First-principles data

When monoclinic SrMnTi(PO4)3 (Cc) is calculated with r²SCAN+U, the magnetic moment on the manganese atom is 3.30 μ_B.

When rhombohedral TlIn2NpI6 (R3) is calculated with r²SCAN+U, the mean Bader basin volume V_Bader of Tl is 34.6 Å3, the mean Bader basin volume V_Bader of In is 34.2 Å3, the mean Bader basin volume V_Bader of Np is 24.0 Å3 and the mean Bader basin volume V_Bader of I is 54.0 Å3.

We ran r²SCAN+U on monoclinic KCrV2O7 (P2/c) and found that its minimum vanadium–oxygen bond distance d_min is 1.60 Å, its minimum chromium–oxygen bond distance d_min is 1.95 Å and its minimum potassium–oxygen bond distance d_min is 2.79 Å.

We ran r²SCAN on cubic TiTaMnFe (F-43m) (remark: metallic, and in good metals electrons carry most of the heat) and found that its bulk modulus divided by modulus of rigidity is 1.91, its longitudinal wave velocity is 6.10 km/s, its vt is 3.39 km/s, its average elastic wave velocity vm is 3.77 km/s, its characteristic Debye temperature Θ is 473 K and its lower limit of lattice thermal conductivity is 1.3 W m-1 K-1.

We ran HSE on tetragonal KBrF4 (I4/mcm) and found that its theoretical lowest direct bandgap is 5.14 eV and its theoretical fundamental gap including spin–orbit effects is 5.08 eV.

We ran r²SCAN+U on Cs2KNpCl6 (R-3m) and found that its depth of the opposite-spin VBM below the overall VBM is 2.53 eV and its spin splitting between the conduction band edges is 0.46 eV.

We ran r²SCAN on cubic PuZn2 (Fd-3m) and found that its average volume per atom is 18.8 Å^3/atom. Experimentally, it has a volume of 19.47 Å³/atom (diffraction).

When La2ScAlO6 (P21/c) is calculated with r²SCAN, the enthalpy of formation is -3.71 eV atom⁻¹.

When RbNaIrBr6 (P312) is calculated with r²SCAN+rVV10 shifted to the HSE06 gap, the no(589 nm) is 1.94 and the refractive index n in the crystallographic c direction at λ = 589 nm is 1.56.

We ran HSE on YbReN3 (C2/c) and found that its theoretical energy gap is 0.78 eV.

When CaMnF5 (P21/c) is calculated with r²SCAN+U, the average volume per atom is 14.2 Å^3/atom. Experiment gives CaMnF5 (P2/c) a volume of 14.28 Å³/atom (293 K, diffraction).

When monoclinic IrIBr6 (C2/m) is calculated with r²SCAN+rVV10, the plasma frequency is 1.77 eV, the RMS Fermi velocity is 2.47 ×10⁵ m/s, the electrical resistivity times electron MFP is 41.4 ×10⁻¹⁶ Ω m², the minimum plasma energy ħω_p is 1.06 eV, the largest principal plasma frequency is 2.09 eV and the best-axis ρλ is 31.1 ×10⁻¹⁶ Ω m².

When MgAg6Zn12 (R-3m) is calculated with r²SCAN, the interband contribution to ε2 at 0.5 eV is 73, the interband contribution to ε2 at 0.75 eV is 49, the interband contribution to ε2 at 1 eV is 36, the interband contribution to ε2 at 1.25 eV is 32, the interband contribution to ε2 at 1.5 eV is 40 and the interband contribution to ε2 at 2 eV is 33.

We ran r²SCAN on rhombohedral Zr2RuAl3 (R-3m) and found that its magnitude of e²qQ/h at the Ru site is 49.2 MHz, its Ru NQR frequency ν_NQR (highest line) is 14.8 MHz, its Al-site Vzz is -1.95 ×10²¹ V/m², its electric field gradient asymmetry η at the aluminum nucleus is 0.05, its magnitude of e²qQ/h at the Al site is 6.92 MHz and its Al NQR frequency ν_NQR (highest line) is 2.07 MHz.

When rhombohedral Ca2Cu15Ag2 (R-3m) is calculated with r²SCAN, the interband contribution to ε2 at 0.5 eV is 64, the interband contribution to ε2 at 0.75 eV is 34, the interband contribution to ε2 at 1 eV is 35, the interband contribution to ε2 at 1.25 eV is 24, the interband contribution to ε2 at 1.5 eV is 11 and the interband contribution to ε2 at 2 eV is 7.7.

When orthorhombic YScCo2Al (Imm2) is calculated with r²SCAN, the Y 4d PDOS at EF (states/eV/Y atom) is 0.60, the Sc 3d PDOS at EF (states/eV/Sc atom) is 0.70, the Co 3d PDOS at EF (states/eV/Co atom) is 0.75 and the Al 3p PDOS at EF (states/eV/Al atom) is 0.62.